{"formula": "monoclinic Sc2InS", "sg": "No. 12", "xc": "HSE06", "atomic volume [Å^3/atom]": 21}
{"formula": "A15 Ti3Pd", "xc": "WC", "atomic volume [Å^3/atom]": 16}
{"formula": "orthorhombic V3Pd6ZnCd2", "sg": "No. 65", "xc": "r²SCAN", "remark": "doubtful: the cells may be in different spin or electronic states, so their differences needn't come from the stated change", "atomic volume [Å^3/atom]": 15}
{"formula": "orthorhombic Sr2PdPtPb6", "sg": "No. 38", "xc": "GGA-PBEsol", "atomic volume [Å^3/atom]": 29}
{"formula": "trigonal Zn3Be3Se5Te", "sg": "No. 156", "xc": "r²SCAN+SOC", "atomic volume [Å^3/atom]": 21}
{"formula": "tetragonal ordered Cs0.5Rb0.5CaAs", "sg": "No. 99", "xc": "GGA-PBEsol", "atomic volume [Å^3/atom]": 35}
{"formula": "B2AsP", "sg": "Cm", "xc": "MS-B86bl", "atomic volume [Å^3/atom]": 13}
{"formula": "tetragonal CuO", "sg": "No. 131", "xc": "LDA", "atomic volume [Å^3/atom]": 10, "observed": "CuO (C2/c): volume 10.11 Å³/atom (diffraction)"}
{"formula": "orthorhombic TiAl", "sg": "No. 62", "xc": "PET-OMAD-S (machine-learned potential)", "atomic volume [Å^3/atom]": 16}
{"formula": "orthorhombic La2CuAl", "sg": "No. 25", "xc": "r²SCAN", "atomic volume [Å^3/atom]": 25}
{"formula": "Mg2AsH", "sg": "R-3m", "xc": "PET-OMat-S (machine-learned potential)", "atomic volume [Å^3/atom]": 16}
{"formula": "orthorhombic Ta2NbSnS8", "sg": "No. 25", "xc": "HSE06+D3(BJ)", "atomic volume [Å^3/atom]": 19}
{"formula": "tetragonal ordered Mg0.5Zn0.5Zr", "sg": "No. 99", "xc": "WC", "atomic volume [Å^3/atom]": 20}
{"formula": "rhombohedral MgSnCl6", "sg": "No. 148", "xc": "SevenNet-l3i5 (machine-learned potential)", "atomic volume [Å^3/atom]": 25}
{"formula": "orthorhombic Fe3CoNi2", "sg": "No. 47", "xc": "optPBE-vdW", "atomic volume [Å^3/atom]": 11}
{"formula": "rhombohedral KMg4As3", "sg": "No. 166", "xc": "r²SCAN+D3(BJ)", "atomic volume [Å^3/atom]": 24}
{"formula": "orthorhombic Zr2Pd2LiAg", "sg": "No. 38", "xc": "GGA-PBEsol", "atomic volume [Å^3/atom]": 17}
{"formula": "Cs2Cd2SSe2", "sg": "C2/m", "case": "+2% biaxial strain in the (100) plane", "xc": "LDA", "atomic volume [Å^3/atom]": 32}
{"formula": "K2Mg2AsBi", "sg": "P4mm", "xc": "HSE06", "atomic volume [Å^3/atom]": 30}
{"formula": "monoclinic InMoO4F", "sg": "No. 12", "case": "-3% uniaxial strain along [001]", "xc": "r²SCAN", "atomic volume [Å^3/atom]": 17}
{"formula": "Ti2SnS5Se", "sg": "P3m1", "xc": "r²SCAN+D3(BJ)", "atomic volume [Å^3/atom]": 21}
{"formula": "tetragonal Y2BiO2", "sg": "No. 139", "xc": "HSE06", "atomic volume [Å^3/atom]": 20}
{"formula": "hexagonal close-packed Ti", "case": "+0.5% uniaxial strain along [11-20]", "xc": "MACE-MPA-0 (machine-learned potential)", "atomic volume [Å^3/atom]": 17, "observed": "unstrained Ti (P63/mmc): volume 17.66 Å³/atom (diffraction)"}
{"formula": "ZrNiCuAl", "sg": "P-6m2", "xc": "WC", "atomic volume [Å^3/atom]": 15}